First-principles data

CsCo2ClF5 (Ima2) by r2SCAN → current spin polarization along the optimal direction 0.0 %, maximal altermagnetic spin-splitting energy 0.00 eV, average altermagnetic spin splitting 0.000 eV
Cr2MnS4 (Imma) by r2SCAN → density 3.89 g/cm^3, cohesive energy per atom 4.19 eV atom⁻¹, DOS(E_F) 0.009 per eV per atom
CoCs2Se2 (Ibam) by r²SCAN+rVV10 → density 4.68 g/cm^3, ΔE vs. competing phases -42 meV atom⁻¹, cohesive energy per atom 3.41 eV atom⁻¹
K2PdCl4 (P4/mmm) by HSE06 → calculated minimum direct energy gap 3.16 eV [measured: optical gap 1.83 eV (single crystal, 8 K, optical absorption)]